Lattice constant a: theory against experiment

BaCu4As2 (R-3m). Calculations give 4.188 Å with r²SCAN and 4.147 Å with GGA-PBEsol. In the lab it is 4.234 Å (diffraction).

CuAl2 (I4/mmm). Calculations give 2.762 Å with GGA-PBEsol, 2.747 Å with r²SCAN, 2.774 Å with GGA-PBE and 2.729 Å with PBE+D3(BJ). Experiment gives 4.04 Å (θ', metastable precipitate in Al matrix).

half-Heusler YPdBi (F-43m). Calculations give 6.687 Å with r²SCAN, 6.724 Å with GGA-PBE and 6.626 Å with GGA-PBEsol. Experiment gives 6.63 Å (half-Heusler (MgAgAs type), single crystal, X-ray diffraction) and 6.638 Å (half-Heusler C1b, powder XRD).

chalcopyrite LiGaSe2. Calculations give 5.866 Å with HSE, 5.848 Å with GGA-PBEsol and 5.872 Å with r²SCAN. Measurements give 5.863 Å (single crystal, 296 K, single-crystal X-ray diffraction) and 5.861 Å (powder X-ray diffraction).

3R-AgNiO2 (R-3m). Calculations give 2.904 Å with GGA-PBEsol and 2.961 Å with GGA-PBE. Measurements give 2.939 Å (diffraction).

cubic Cs2KMnF6. Calculations give 9.043 Å with vdW-DF-cx, 9.245 Å with revPBE+D3, 9.012 Å with LAK, 8.992 Å with GGA-PBEsol, 9.037 Å with optB88-vdW, 9.029 Å with r²SCAN, 9.202 Å with GGA-PBE and 8.993 Å with SCAN. In the lab it is 9.067 Å (single crystal, single-crystal X-ray diffraction).

LiBiF4 (I41/a). Calculations give 5.288 Å with HSE. Measurements give 5.264 Å (scheelite).

ScPd2Pb (Fm-3m). Calculations give 6.647 Å with r²SCAN. In the lab it is 6.63 Å (powder X-ray diffraction).

Nb3B2 (P4/mbm). Calculations give 6.212 Å with GGA-PBE, 6.207 Å with r²SCAN and 6.164 Å with GGA-PBEsol. Measurements give 6.185 Å (U3Si2 type).

K2BaMnV2O8 (P-3m1). Calculations give 5.721 Å with HSE and 5.691 Å with r²SCAN. Measurements give 5.734 Å (293 K, diffraction).

Cu9Al4 (P-43m). Calculations give 8.624 Å with r²SCAN. In the lab it is 8.704 Å (cubic P).

elpasolite Na2LiAlH6. Calculations give 7.281 Å with GGA-PBEsol and 7.264 Å with r²SCAN. In the lab it is 7.406 Å (cubic elpasolite, powder, synchrotron XRD) and 7.385 Å (cubic perovskite).

Ba3NBi (P63/mmc). Calculations give 7.689 Å with HSE, 7.579 Å with GGA-PBEsol and 7.765 Å with GGA-PBE. In the lab it is 7.613 Å (Guinier powder XRD) and 7.611 Å (2H, BaNiO3 type).

Th3Al2 (P4/mbm). Calculations give 8.595 Å with r²SCAN. Experiment gives 8.13 Å (tetragonal, X-ray diffraction) and 8.134 Å (tetragonal).

D022-Mn3Ga (I4/mmm). Calculations give 3.817 Å with r²SCAN. In the lab it is 3.91 Å (D0_22, polycrystal, annealed at 400 C, XRD Rietveld refinement), 3.909 Å (300 K, powder XRD) and 3.912 Å (tetragonal D0_22, 300 K, X-ray diffraction).

melilite-type Ba2MgSi2O7. Calculations give 8.212 Å with HSE. Measurements give 8.204 Å (single crystal, single-crystal X-ray diffraction).